Computed values

DFT-r2SCAN run on Sr2O(CN2) (Pnma) finished: heat of formation = -1.58 eV per atom
DFT-r2SCAN run on Ti4In2C (Pnnm) finished: crystal density = 6.03 g cm⁻³, energy relative to competing phases = 121 meV atom⁻¹, E_coh = 4.88 eV per atom, density of states at the Fermi level = 0.48 per eV per atom
DFT-r2SCAN run on ThRu2B2 (Fddd) finished: V/N = 14.9 Å3/atom
DFT-r2SCAN run on V2Mn3Ga (P-3m1) finished: B0 = 90 GPa
diffusion Monte Carlo on cohesion (with LDA's fixed nodes) run on Mg4ZrN4 (P-1) finished: atomisation energy per atom calculated with diffusion QMC = 4.52 eV per atom
DFT-r2SCAN run on Ce2Ru2Sn (Cmmm) finished: V/N = 22.0 Å3/atom
r2SCAN+rVV10 run on NdRuSi3 (I4mm) finished: crystal density = 6.25 g cm⁻³, energy relative to competing phases = 13 meV atom⁻¹, density of states at the Fermi level = 0.34 per eV per atom
the RPA on the volume (on r2SCAN's orbitals) run on YCuI (P-3m1) finished: V0 (RPA) = 27.47 Å3/atom
DFT-r2SCAN run on V5Co (Cmmm), (100) surface finished: WF = 3.77 eV
GW (G0W0 from HSE06) run on Ba(BF4)F (Pmn21) finished: calculated E_gap = 12.71 eV
G0W0 from r2SCAN run on MgFeCrO4 (Imma), start: r²SCAN finished: fundamental gap from single-shot GW on top of r²SCAN = 2.21 eV, smallest same-spin direct gap from G0W0 on top of r²SCAN = 2.21 eV, CBM exchange splitting ΔEex (G₀W₀/r²SCAN) = 1.78 eV, VBM spin splitting from G0W0 with an r2SCAN starting point = 0.71 eV
DFT-r2SCAN run on ScInO3 (R-3) finished: heat of formation = -2.82 eV per atom
DFT-r2SCAN run on 413 MAX phase AlTi4N3 finished: B0 = 213 GPa [expt.: bulk modulus = 216 GPa (MAX phase)]
r2SCAN+rVV10 run on AgCdGaTe3 (Cm) finished: crystal density = 5.87 g cm⁻³, energy relative to competing phases = 21 meV atom⁻¹, E_coh = 2.84 eV per atom
r2SCAN+rVV10 run on CaB2C2 (I4/mcm), (101) surface finished: surface energy = 1.69 J m-2
vdW-DF-cx run on AgTe3 (Im-3m) finished: net magnetization = 0.00 μB/atom
DFT-PBEsol run on MnB2 (manganese diboride) (P6/mmm) finished: maximum local magnetic moment = 2.06 Bohr magnetons, magnetic polarization J = 0.00 T, abs(P(EF)) = 0.00 %, energy gain of the FM state over the most stable alternative spin configuration = -50 meV per magnetic atom [expt.: ordered moment = 2.6 μB (powder, for Mn, neutron diffraction), saturation moment per atom = 0.19 μB (per Mn atom, corrected for Mn3B4 impurity)]
r2SCAN+U run on Zn2Mn3O8 (P63mc), (10-12) surface (remark: may be polar) finished: surface energy = 1.34 J m-2
DFT (LDA) run on spinel tin(IV) nitride, compare: elements finished: calculated LDA band gap = 0.70 eV [expt.: band gap = 1.6 eV (γ, spinel, direct, approximate)]
r2SCAN+rVV10 run on LiTcO4 (lithium pertechnetate) (P21/c) finished: modulus of rigidity (G) = 15 GPa, modulus of elasticity in tension = 38 GPa
AFQMC on cohesion (with the RPA's size correction) run on ZnBe3Te4 (P-43m) finished: atomisation energy per atom calculated with AFQMC = 3.18 eV per atom, ratio of the correlation contribution to the total cohesive energy = 36 %
DFT-r2SCAN run on K6MnTe4 (P63mc) finished: net magnetization = 0.00 μB/atom
r2SCAN+rVV10 run on Li2CaI4 (Cmmm), (110) surface finished: surface energy = 0.18 J m-2
r2SCAN+rVV10 run on Al2VS4 (P-3m1) finished: modulus of rigidity (G) = 24 GPa, modulus of elasticity in tension = 60 GPa
r2SCAN+rVV10 run on cubic cesium strontium chloride (Pm-3m), (100) surface finished: surface energy = 0.27 J m-2
DFT-r2SCAN run on MgZn2P2 (P-4m2) finished: V/N = 19.5 Å3/atom
AFQMC on cohesion (with the RPA's size correction) run on LiAlO2 (lithium aluminum oxide) (P41212) finished: atomisation energy per atom calculated with AFQMC = 5.69 eV per atom, ratio of the correlation contribution to the total cohesive energy = 28 %
DFT-HSE06 run on SrW2O6 (C2/m) finished: calculated E_gap = 2.57 eV
derived from the RPA on the volume (on r2SCAN's orbitals) run on Al4SnO8 (C2/m) finished: density (RPA) = 4.272 g cm⁻³
DFT-r2SCAN run on In2GeS (I-42d) finished: crystal density = 4.99 g cm⁻³, energy relative to competing phases = 16 meV atom⁻¹, E_coh = 3.25 eV per atom
r2SCAN+rVV10 run on LiBH3 (C2/m) finished: crystal density = 0.97 g cm⁻³, energy relative to competing phases = 6 meV atom⁻¹, E_coh = 3.36 eV per atom
DFT-r2SCAN run on CuCrO2 (cuprous chromite) (P63/mmc) finished: modulus of rigidity (G) = 60 GPa, modulus of elasticity in tension = 161 GPa